Calculated properties

Task: estimate the HSE06@PBE result for tetragonal SnMgO2 (space group P4/nmm, no. 129).
Answer: calculated smallest direct gap 2.782 eV

Task: estimate the r²SCAN result for half-Heusler HfNiSi.
Answer: calculated smallest direct gap 1.415 eV

Task: estimate the r2SCAN+rVV10 result for CsFeS2 (space group Immm) (+1.5% uniaxial strain along [010], other dimensions held).
Answer: calculated smallest direct gap 1.636 eV

Q: What does HSE06 give for Hf3TiS8 (space group P2/m)?
A: The calculated smallest direct gap is 1.128 eV.

Q: What does GFN1-xTB (tight binding) give for monoclinic HfSi5N8 (space group Pm, no. 6)?
A: The calculated smallest direct gap is 1.830 eV.

Q: What does PBE give for orthorhombic Hf2SnSiO8 (space group Cmm2, no. 35) (biaxially strained by -1.5% in the (010) plane)?
A: The calculated smallest direct gap is 2.947 eV.

Q: What does HSE06+SOC give for cubic aluminum nitride (AlN) (space group F-43m, no. 216)?
A: The calculated smallest direct gap is 5.320 eV.
Experiment gives AlN (F-43m) a smallest direct gap of 5.93 eV (film, spectroscopic ellipsometry).

Task: estimate the r²SCAN result for trigonal Hf2Se3Te (space group P3m1, no. 156) (remark: doubtful: the gap is so narrow that the bands may be crossed or inverted).
Answer: calculated smallest direct gap 0.612 eV

Task: estimate the PBE0@PBE result for tetragonal KO4I (space group I4_1/a, no. 88).
Answer: calculated smallest direct gap 5.227 eV

Task: estimate the LDA result for monoclinic Ga5PAs2Sb2 (space group Cm, no. 8).
Answer: calculated smallest direct gap 0.175 eV

Q: What does SCAN give for rhombohedral Ba2LaTaO6 (space group R-3, no. 148)?
A: The calculated smallest direct gap is 4.299 eV.

Q: What does PBEsol give for monoclinic Ga2AlSb3 (space group Pm, no. 6) (uniaxial strain ∥ [001]: +2%)?
A: The calculated smallest direct gap is 0.201 eV.

Q: What does PBE0 give for Al4PSbAs2 (space group I-4) (+0.8% biaxial strain in the (001) plane)?
A: The calculated smallest direct gap is 2.412 eV.

Task: estimate the HSE06@PBE result for rhombohedral LiAlSn2O6 (space group R3, no. 146) (biaxially strained by -1.2% in the (0001) plane).
Answer: calculated smallest direct gap 4.521 eV

Task: estimate the PBEsol result for a two-dimensional crystal of lead telluride (PbTe) (cell parameters taken from SnTe).
Answer: calculated smallest direct gap 1.081 eV

Task: estimate the HSE06 result for a two-dimensional crystal of Sb4Se3Te3.
Answer: calculated smallest direct gap 1.211 eV